Compound; Space group; System; observed; Theory; Remark; Result
Hf2NbTiN2; Amm2; -; -; OFR2; -; DOS near EF (about ±0.2 eV) 0.423 states/eV per atom
ordered Sn0.75Ge0.25S; Pm, monoclinic; -; Sn0.75Ge0.25S (Pnma): smallest direct gap = 1.31 eV (nanostructure, diffuse reflectance); DD-r²SCANH; -; theoretical Eg^dir 1.659 eV
Pb3Se2SnTe2; R3m, rhombohedral; -; -; HSE06; -; me* 0.13 mₑ
α-N; Pa-3; -; highest zone-centre phonon = 2328 cm⁻¹ (Raman); vdW-DF3-opt1; without LO-TO splitting; highest Γ-point phonon frequency 2373 cm-1
Hf2Ti2O; P-3m1; -; -; r²SCAN; -; volume per atom 16.4 Å³/atom
rutile O2Sn; -; +1.6% uniaxial strain along [110]; -; AM05; -; "E_strain 2.803 meV atom⁻¹; longitudinal stress in uniaxial tension (+) or compression (−) 4.911 GPa"
Mg2HgZnTe4; P3m1; -; -; r²SCAN; -; theoretical Eg^dir 1.108 eV
SrMg2N2; P-3m1; -; -; GLLB-SC; -; theoretical energy gap 3.91 eV
As2H2K3RbZn2; Pm, monoclinic; -; -; r²SCAN; without LO-TO splitting; highest Γ-point phonon frequency 1313 cm-1
Ag2GeHgS2Te2; C2, monoclinic; -3% uniaxial strain along [010]; -; LDA; -; "E_strain 1.743 meV atom⁻¹; longitudinal stress in uniaxial tension (+) or compression (−) -0.692 GPa"
BN2Sb; P-4m2, tetragonal; -; -; GGA-PBEsol; -; volume per atom 10.3 Å³/atom
ClN2Sr2; C2/c, monoclinic; -3% biaxial strain in the (001) plane, other dimensions held; -; HSE06; -; "DOS near EF (about ±0.2 eV) 0.117 states/eV per atom; E_strain 12.79 meV atom⁻¹; average in-plane stress (σxx + σyy)/2 (tensile > 0) -3.847 GPa"
H2I2OPb2S; Cm, monoclinic; -; -; HSE06; -; theoretical Eg^dir 2.708 eV
MoVSe2Te2; P3m1; -; -; r²SCAN+rVV10; without LO-TO splitting; highest Γ-point phonon frequency 332 cm-1
GaV; Cmcm, orthorhombic; -; -; GGA-PBEsol; -; volume per atom 13.7 Å³/atom
delta-Al3Ni2; -; -; -; optB88-vdW; -; theoretical energy gap 0.00 eV
AlNbRu3Ti; Amm2, orthorhombic; -; -; HSE06; -; E_form -0.90 eV/atom
double perovskite Ba2O6SbSc; -; -; -; GGA-PBEsol; without LO-TO splitting; highest Γ-point phonon frequency 740 cm-1
Br6CdTi; R-3, rhombohedral; -; -; HSE06; -; θD from the mean sound velocity 177.2 K
Br2ClIn; P1, triclinic; -; -; HSE06+D3(BJ); -; theoretical Eg^dir 4.057 eV
AlGaSb5Y3; R3m, rhombohedral; -; -; HSE06; -; "theoretical Eg^dir 0.790 eV; hole effective mass (harmonic mean over directions) 0.186 mₑ"
Ga2S2Se2Sr; Cccm, orthorhombic; -; -; PET-MAD-S 1.6+D3(BJ) (machine-learned potential); -; volume per atom 24.9 Å³/atom
C2N4Ti3V3; P3m1, trigonal; -; -; GGA-PBEsol; without LO-TO splitting; highest Γ-point phonon frequency 705 cm-1
KBrCl2; R-3m; -; -; r²SCAN; -; lowest optical phonon frequency at Γ (imaginary shown as negative) 59.97 cm-1
SnSiO4; Cmmm; +2% uniaxial strain along [001]; -; GGA-PBEsol; -; volume per atom 10.0 Å³/atom
1T-HfSe2; P-3m1, trigonal; -1.2% biaxial strain in the (0001) plane; -; r²SCAN+D3(BJ)+SOC; -; volume per atom 24.7 Å³/atom
Cu2MgSiSe2Te2; Fmm2; -; -; GGA-PBEsol; -; volume per atom 24.2 Å³/atom
CdS; P63mc; -; CdS (zincblende, F-43m): band gap = 2.53 eV (0 K, direct); PBE0; -; theoretical energy gap 2.83 eV
ordered Ge0.75Si0.25; P-4m2, tetragonal; +1.5% uniaxial strain along [001]; -; HSE06; -; theoretical energy gap 0.87 eV
HfO4Si; I41/amd, tetragonal; +3% biaxial strain in the (001) plane; unstrained HfO4Si (I41/amd): volume = 10.73 Å³/atom (diffraction); r²SCAN+D3(BJ); -; volume per atom 11.2 Å³/atom
AcCsSeTe; R3m, rhombohedral; -; -; PBE0; -; theoretical Eg^dir 3.735 eV
Mg7Sn; Fm-3m, cubic; -; -; r²SCAN; -; volume per atom 22.6 Å³/atom